First-principles data

According to r²SCANh, AgCuZnGeTe4 (I-4) has a calculated band gap of 0.98 eV.
At the r²SCAN+U, scaled to measurement level, MgZnSeS (R3m) shows an energy of Mn²⁺'s emission from r2SCAN+U of 2.31 eV.
According to r²SCAN+U, a Nᵢ center in Ba1 Ni1 O2 (Cmcm) has a binding energy of one added N atom of -2.42 eV, a volume that one added N atom takes up of 15.0 Å³ and a change of the cell's net moment with one N atom added of 1 μB.
At the r2SCAN meta-GGA level, C1 Os1 V2 (P6₃/mmc) shows a formation energy of -0.47 eV/atom.
According to r2SCAN meta-GGA, the (101̄) facet of S1 Sc6 Se5 (C2/m) has a work function of 2.94 eV.
At the r2SCAN meta-GGA level, C15 LaRu₂ (Fd3̄m) shows a formation energy of -0.10 eV/atom.
According to RPBE, Be3 Ta2 (Cmcm) (remark: +1.90 eV and +1.32 eV on other faces) has an adsorption energy of H less that of CO by RPBE of 1.20 eV.
At the r2SCAN meta-GGA level, Dy2 Pd1 Tb1 (Pnma) shows a bulk modulus of 53 GPa.
At the r2SCAN meta-GGA level, Cd1 Cu1 Sm1 (P6̄2m) shows an elongation of the equilibrium shape of 1, a flatness of the equilibrium shape of 1.047, a share of the equilibrium shape on its main form of face of 51 %, a mean surface energy of the equilibrium shape of 1.12 J/m² and a sphericity of the equilibrium shape of 0.96.
At the r²SCAN+U level, Ce4 F24 Na4 Rb7 Sr1 (Cmm2) shows a density of 4.08 g/cm³ and an energy above competing phases of 71 meV/atom.
At the r²SCAN+rVV10 level, Cd2 Ge1 Se4 (I4̄) shows a density of 5.51 g/cm³, an energy above competing phases of -4 meV/atom and a cohesive energy of 3.06 eV/atom.
At the r²SCAN+rVV10 level, Ag2 Ge1 Hg1 Se4 (Pmn2₁) shows a density of 6.42 g/cm³, an energy above competing phases of 15 meV/atom and a cohesive energy of 2.97 eV/atom.
At the r²SCAN+U level, Cu28 La3 O48 Zr1 (Fmm2) shows a density of 6.58 g/cm³, an energy above competing phases of 104 meV/atom and a states at Fermi level of 0.05 per eV per atom.
According to r2SCAN meta-GGA, the (100) facet of rocksalt hafnium carbide (remark: on (100), with the saddle 0.41 eV below the gas) has a barrier to splitting gaseous H2O in r2SCAN of 0.00 eV.
At the r²SCAN+rVV10 level, lithium metasilicate (Li₂SiO₃) (Cmc2₁) shows a volume of 9.7 Å³/atom. Experiment gives it a volume of 9.84 Å³/atom (diffraction).
According to an optimally tuned hybrid (PBE-based), bismuth tantalate (BiTaO₄) (Pnna) has a tuned share of exact exchange at short range of 23.7 % and a spread of the Wannier function that it's tuned on of 1.15 Å².
According to DD-RSH-CAM with spin-orbit coupling, Al1 Ba1 In1 Se4 (P4/nbm) has a calculated band gap of 3.10 eV.
At the r²SCAN+rVV10 level, Hf3InN (Cmcm) shows a formation energy of -1.01 eV/atom.
At the r2SCAN meta-GGA level, Al2 C1 Ti6 (P3̄m1) shows a density of 4.23 g/cm³, an energy above competing phases of 26 meV/atom, a cohesive energy of 5.24 eV/atom and a states at Fermi level of 0.77 per eV per atom.
At the HSE06 hybrid DFT level, MgCl2·2H2O (C2/m) shows a calculated band gap of 6.96 eV.
According to the study of doping limits (r²SCAN+rVV10, against HSE06's band edges), Ge1 In2 S1 (I4̄2d) has a n-type doping limit below the conduction-band bottom of -0.64 eV, a p-type doping limit above the valence-band top of 0.41 eV and a higher doping limit of 0.41 eV.
At the r2SCAN meta-GGA level, Bi3Ta12WO36 (P1) shows a volume of 12.9 Å³/atom.
At the DFT (PBEsol) level, Au1 In1 Nd1 (P6̄2m) shows a formation energy of -0.77 eV/atom.
At the r²SCAN+rVV10 level, wurtzite BeSe (P63mc) shows a magnetic moment of 0.00 μB/atom.